Computed values

Task: estimate the DFT-r2SCAN result for GeSi4C4Sn (space group P3m1) (+1% biaxial strain in the (10-10) plane).
Answer: DOS within ~0.2 eV of EF 0.096 states/eV per atom, E_strain 3.038 meV/atom and average in-plane stress (tensile positive) 3.554 GPa

Q: What does GFN1-xTB (tight binding) give for MoS4Zr (space group P-6m2) (remark: doubtful: it relaxed to a cell whose proportions differ from the given one's by over 8%; without LO-TO splitting)?
A: The highest Γ-point phonon frequency is 366 cm^-1.

Q: What does DFT-PBE give for ordered Hf0.5Ti0.5C (space group P4/mmm)?
A: The density is 9.060 g/cm^3, the nearest-neighbor distance averaged over all atoms is 2.250 angstrom, the a is 3.193 angstrom, the cell length c is 4.500 angstrom and the average nearest-neighbor distance at the 6-coordinate Ti site is 2.255 angstrom.

Q: What does SevenNet-l3i5 (machine-learned potential) give for Mg5Se6Zn (space group R3) (remark: without LO-TO splitting)?
A: The highest Γ-point phonon frequency is 290 cm^-1.

Task: estimate the DFT-PBEsol result for AlBiGaN (space group Pmm2).
Answer: bulk modulus B 72 GPa

Q: What does DFT-PBEsol give for As2Ga5P2Sb (space group Cm) ((001) in-plane biaxial strain of +2%, no out-of-plane cell relaxation) (remark: doubtful: the gap is so narrow that the bands may be inverted)?
A: The hole effective mass mh* harmonically averaged over directions is 0.065 m0.

Q: What does WC give for Al2NbNi (space group I-4m2) (uniaxial strain ∥ [100]: +2%, transverse dimensions constant)?
A: The DOS within ~0.2 eV of EF is 0.877 states/eV per atom and the Fermi-surface average of vF is 2.848 10⁵ m/s.

Task: estimate the DFT-r2SCAN result for C4GePb5 (space group Imm2).
Answer: density 9.159 g/cm^3, nearest-neighbor distance averaged over all atoms 2.353 angstrom, a 3.830 angstrom, unit-cell parameter b 19.65 angstrom, cell length c 5.574 angstrom and avg. 1NN shell distance (Pb site) 2.331 angstrom

Task: estimate the MACE-MPA-0+D3(BJ) (machine-learned potential) result for Al5InSb6 (space group P3m1).
Answer: V/N 30 Å³/atom

Experiment gives Ba2ScNbO6 (Fm-3m) a = 8.234 Å (X-ray powder diffraction).
Task: estimate the DFT-PBE result for double perovskite Ba2ScNbO6 (space group Fm-3m).
Answer: density 5.931 g/cm^3, nearest-neighbor distance averaged over all atoms 2.207 angstrom, a 8.289 angstrom and average nearest-neighbor distance at the 6-coordinate Sc site 2.134 angstrom

Q: What does SevenNet-l3i5 (machine-learned potential) give for PtNi3Si4 (space group Pmc21) (-1% uniaxial strain along [100])?
A: The E_strain is 0.315 meV/atom and the uniaxial normal stress (compression negative) is -0.773 GPa.

Task: estimate the MACE-MPA-0 (machine-learned potential) result for VNb2TaC4 (space group R3m) (+1.5% uniaxial strain along [0001]).
Answer: E_strain 2.838 meV/atom and uniaxial normal stress (compression negative) 5.611 GPa